Calculated properties

| Compound | Space group | Case | expt. | Theory | Cell volume per atom [Å3/atom] |
|---|---|---|---|---|---|
| Heusler TiFe₂Sn | #225 | -1.6% (001) biaxial strain | unstrained TiFe2Sn (Fm-3m): volume 13.96 Å³/atom (diffraction) | DFT (PBEsol) | 13.0 |
| beta-Y₂Si₂O₇ | - | - | volume 12.92 Å³/atom (280 K, diffraction) | PET-OMat-S (machine-learned potential) | 13.3 |
| InGe | #119 | - | - | PET-OMAD-S (machine-learned potential) | 22.1 |
| InLiO | #93 | pressure: 2 GPa | - | SevenNet-0 (machine-learned potential) | 16.3 |
| CrBiMoSb3 | Pm | +2.4% uniaxial strain along [100] | - | DFT (PBEsol) | 23.5 |
| HfTi₃O₈ | #12 | under uniaxial strain of +3% in the [010] direction | - | PET-MAD-S 1.6 (machine-learned potential) | 11.0 |
| Co₃S₄ | #227 | -1.5% (110) biaxial strain | unstrained Co3S4 (Fd-3m): volume 14.91 Å³/atom (diffraction) | DFT (PBE) | 14.1 |
| InSbNi₂O₆ | #146 | -1% (0001) biaxial strain | - | PET-OMat-S+D3(BJ) (machine-learned potential) | 11.2 |